Simulation summary

[r2SCAN+rVV10] ordered CdTe0.75S0.25 (space group No. 25), (100) facet: surface energy σ = 0.39 J/m²
[r2SCANh] barium metaniobate (space group No. 12): calculated E_gap = 4.83 eV; vs experimental value: BaNb2O6 (C2221): band gap 3.84 eV (powder, diffuse reflectance)
[HSE06+D3] AgCuBeSiTe4 (space group No. 82): calculated direct band gap = 2.26 eV, calculated band-gap energy (incl. SOC) = 1.57 eV, crystal density = 5.92 g/cm^3, formation energy with respect to competing phases = 0 meV/atom
[r2SCAN+rVV10] ordered CaTe0.5Se0.5 (space group No. 166): mean atomic volume = 28.8 Å^3/atom
[r2SCAN] KAl2PSe2 (space group P-4m2): crystal density = 3.21 g/cm^3, formation energy with respect to competing phases = 48 meV/atom, E_coh per atom = 3.85 eV per atom
[r2SCAN] La(CO3)F (space group P-62c): electronic part of the relative permittivity (ε_el) = 3.17, lowest optical phonon frequency at Γ = 52 1/cm, highest optical phonon frequency for q → 0 including the nonanalytic term = 1568 1/cm
[r2SCAN] HoSc3Se (space group No. 63): ΔE_f = -0.68 eV per atom
[r2SCAN+rVV10] ZnIn16Al14SiP32 (space group P1), (01-1) surface: surface energy σ = 0.99 J/m²